{"formula": "Lu₂In₂GaN₅", "sg": "R3̄m", "xc": "r2SCAN meta-GGA", "hole mass (harmonic mean over directions) [m_e]": 0.680}
{"formula": "Ti4CN", "sg": "I-4m2", "xc": "r2SCAN meta-GGA", "formation energy [eV per atom]": -1.11}
{"formula": "SrMg₂Ti₂O₇", "sg": "Imm2", "case": "-2% strain applied along the [100] axis", "xc": "r2SCAN meta-GGA", "lowest optical phonon at the zone centre (negative if imaginary) [cm⁻¹]": 79.12, "mean electronic relative permittivity": 4.525, "long-wavelength refractive index (mean over directions)": 2.127}
{"formula": "La₂Co₄Bi₃As", "sg": "Amm2", "xc": "GGA-PBEsol", "formation energy [eV per atom]": -0.32}
{"formula": "MgTiAuPt", "sg": "F-43m", "xc": "GGA-PBEsol", "formation energy [eV per atom]": -0.65}
{"formula": "ordered MoS₁.₇₅Se₀.₂₅", "sg": "Cm", "xc": "optPBE-vdW", "electron effective mass [electron masses]": 0.69}
{"formula": "As4Se3", "sg": "R-3m", "xc": "HSE06+D3(BJ)", "formation energy [eV per atom]": -0.06}
{"formula": "Ta₆CN₅", "sg": "P6̄m2", "xc": "HSE06 hybrid DFT", "formation energy [eV per atom]": -1.13}
{"formula": "Li₂In₂STe₃", "sg": "C2", "xc": "HSE06 hybrid DFT", "electron effective mass [electron masses]": 0.24}
{"formula": "Be₂GeTiP₄", "sg": "I4̄", "xc": "MACE-MPA-0 (machine-learned potential)", "elastic constant C44 [GPa]": 28.24, "Poisson's ratio (Hill average)": 0.386, "longitudinal speed of sound in a polycrystal [km/s]": 5.692, "transverse speed of sound in a polycrystal [km/s]": 2.455, "elastic Debye temperature [K]": 311.9}
{"formula": "Ba₂MnO₃", "sg": "Immm", "xc": "r2SCAN meta-GGA", "volume [Å³ per atom]": 17.2, "expt.": "Ba2MnO3 (Cc): volume 17.88 Å³/atom (diffraction)"}
{"formula": "AlGaSe₃", "sg": "Cc", "xc": "SevenNet-l3i5 (machine-learned potential)", "bulk modulus [GPa]": 23}
{"formula": "Y₆C₂NO₃", "sg": "C2/m", "case": "at p = 6 GPa", "xc": "HSE06 hybrid DFT", "volume [Å³ per atom]": 14.3}
{"formula": "MgMnNi₄Au₂N₂", "sg": "I4/mmm", "case": "biaxially strained by -3% in the (100) plane", "xc": "vdW-DF-cx", "remark": "not the ground state", "theoretical band gap [eV]": 0.00}
{"formula": "PbSiS4", "sg": "I-4", "xc": "GGA-PBEsol", "remark": "doubtful", "mean electronic relative permittivity": 8.368, "lattice thermal conductivity along the c axis at 300 K [W/(m K)]": 2.785, "long-wavelength refractive index (mean over directions)": 2.893}
{"formula": "CdHg₃ZnS₅", "sg": "R3m", "case": "at p = 1 GPa", "xc": "DFT-LDA", "volume [Å³ per atom]": 23.1}